wurtzite InP (P63mc), (11-20) surface, 6.3 Å film by DFT (PBE) -> mean distance to the nearest neighbour 2.547 Å, distance between the film's outermost nuclei 4.615 Å, shortest distance between two atoms 2.518 Å
CdHgSSe (P3m1, no. 156) by Stillinger-Weber (force field) -> volume 26.4 Å³/atom
grossite (Al₄CaO₇) by DFT (PBE) -> volume 12.8 Å³/atom; vs experiment: volume 12.42 Å³/atom (295 K, diffraction)
ordered AlAs₀.₅P₀.₅ (P-4m2, no. 115) by PET-MAD-S 1.6+D3(BJ) (machine-learned potential) -> energy of mixing from AlP and AlAs in the F-43m structure 7.380 meV/atom
ordered GaSe₀.₂₅S₀.₇₅ (P3m1, no. 156), Vac(S)[0] (site 2 of 3), (0001) biaxial strain ε = -0.8%, 32-atom cell, relative to the pure elements by MACE-MPA-0 (machine-learned potential) (remark: doubtful: it includes the strain energy of another functional's geometry) -> formation energy 2.65 eV
IrRuSi₂, (110) slab, around 15 angstroms thick, outermost ruthenium swapped out for nickel by DFT (PBEsol) -> density of states within about 0.2 eV of the Fermi level 0.519 states/eV per atom
IrPtGeSi (P21/m) by DFT (PBEsol) -> density of states within about 0.2 eV of the Fermi level 0.152 states/eV per atom
1T''-NbTe₂ (010), 3.6 Å thick by r2SCAN meta-GGA -> density of states within about 0.4 eV of the Fermi level 0.716 states/eV per atom
ordered PbSe₀.₈Te₀.₂ (110) (C2/m, no. 12), 8.2 Å thick by WC -> theoretical smallest direct gap 0.869 eV
ω-Zr (0001) (P6/mmm, no. 191), 11.4 Å thick by DFT (PBEsol) -> work function 3.45 eV; vs experiment: Zr (phase not stated): work function 4.12 eV (Richardson plot, bulk metal, thermionic emission)
ordered Si₀.₈₇₅Ge₀.₁₂₅ (Cm, no. 8) by r2SCAN meta-GGA -> energy of mixing from Si and Ge in the P63/mmc structure 4.572 meV/atom
Sn3PtSe8 (P-3m1), neutral Se vacancy (site 3 of 4), 36-atom cell by DFT (PBE) (remark: doubtful) -> net spin moment of the cell 0.331 μB, largest spin moment on one atom 0.050 μB